Calculated properties

## Sn2TaO2F5 (P-1)
r2SCAN+rVV10 results
volume: 15.4 Å³/atom

## monoclinic BaMnCr2O8 (C2/m)
r²SCAN results
volume: 15.1 Å³/atom

## cubic UNi2Sn
r²SCAN results
volume: 17.1 Å³/atom
measured: volume = 17.05 Å³/atom (diffraction)

## rhombohedral CoMn(BO3)2 (R-3)
r2SCAN+U results
volume: 8.7 Å³/atom

## KNaFeO(PO4) (Pbcn)
r²SCAN results
volume: 12.9 Å³/atom

## MgZnTe2 (Pmc21)
HSEsol results
volume: 30.5 Å³/atom

## monoclinic La2Br2Cl (C2/m)
r2SCAN+rVV10 results
volume: 33.1 Å³/atom

## rhombohedral Li3CuS2 (R3m)
r²SCAN results
volume: 14.7 Å³/atom